* PdMgLaGe<sub>2</sub> (I-4m2): r²SCAN formation energy from the elements -0.83 eV per atom
* Hf<sub>4</sub>Sc<sub>10</sub>CsTe<sub>24</sub> (C2/m): r²SCAN+rVV10 surface energy weighted by Wulff facet area fractions 0.28 J m⁻², fraction of the Wulff shape covered by the predominant {hkl} family 58 %, flatness of the minimum-surface-energy crystal shape 3.1, elongation of the Wulff polyhedron 1.07, ECS sphericity 0.70, formation energy of a 5 nm nanoparticle -1.161 eV per atom
* potassium hexahydroxyplumbate (R-3): r²SCAN+rVV10 formation energy from the elements -1.31 eV per atom
* ZnMgTeSe (R3m), hydrogen in an interstitial position: the study of a defect (r²SCAN, against HSE06's band edges) formation energy of the defect with the Fermi level at mid-gap, under growth conditions that favour it 1.50 eV
* Cd<sub>11</sub>Hg<sub>5</sub>P<sub>32</sub> (P1): the study of doping limits (r²SCAN+rVV10, against HSE06's band edges) n-type dopability limit below the conduction-band minimum (CBM) 0.31 eV, p-type dopability limit above the valence band edge -0.10 eV
* ZnHgO<sub>2</sub> (R-3m): HSE06 calculated band-gap energy 2.24 eV
* Ti<sub>3</sub>Cu<sub>2</sub>O<sub>7</sub> (P2<sub>1</sub>/c): r²SCAN rigidity modulus 44 GPa, Young's modulus 118 GPa
* bismuth orthogermanate (I-43d): HSE06 average volume per atom 15.7 Å³/atom; vs lab value: volume 15.22 Å³/atom (diffraction)
* MgCuAgSiTe<sub>3</sub>Se (Pc): HSE06 calculated band-gap energy 2.02 eV
* Mo4PdAuN2 (P2/m): r²SCAN formation energy with respect to competing phases 46 meV/atom, D(E<sub>F</sub>) 0.49 per eV per atom
* barytocalcite barium calcium carbonate: PBEsol ΔSCF, scaled to measurement estimated energy of the first Ce³⁺ 4f–5d absorption band 3.54 eV
* Fe<sub>2</sub>Bi<sub>2</sub>Ca<sub>3</sub>O<sub>9</sub> (Cmc2<sub>1</sub>): r²SCAN fraction of the Wulff shape covered by the predominant {hkl} family 89 %
* GaSBr (Pca2<sub>1</sub>): HSE06+D3 formation energy from the elements -0.88 eV per atom
* Sc<sub>5</sub>CdLu<sub>5</sub>SiO<sub>18</sub> (Pc): r²SCAN0 formation energy from the elements -3.60 eV per atom
* Hf<sub>3</sub>ScMg<sub>4</sub>N<sub>8</sub> (R-3m): r²SCAN net spin moment 0.00 μ_B/atom
* FeCoMgO<sub>4</sub> (Imma): r²SCAN formation energy from the elements -1.93 eV per atom
* barium bismuth oxide (P2<sub>1</sub>/c): r²SCAN average volume per atom 17.4 Å³/atom; vs lab value: BaBiO3 (C2/m): volume 16.35 Å³/atom (diffraction)
* Na<sub>3</sub>OF (Pnma): r²SCAN net spin moment 0.00 μ_B/atom
* La3SbTe3 (P213): GGA-PBEsol bulk modulus 59 GPa
* ZnSrSi (P6<sub>3</sub>/mmc): r²SCAN formation energy from the elements -0.51 eV per atom
* PdV<sub>2</sub> (Fmmm): r²SCAN average volume per atom 13.8 Å³/atom
* nickel dinitrate (P-1): r²SCAN+U+rVV10 bulk modulus 35 GPa
* ZnAgYF<sub>6</sub> (P3): r²SCAN net spin moment 0.00 μ_B/atom
* TaGaPbSrO<sub>6</sub> (R3): HSE06 calculated band-gap energy 4.65 eV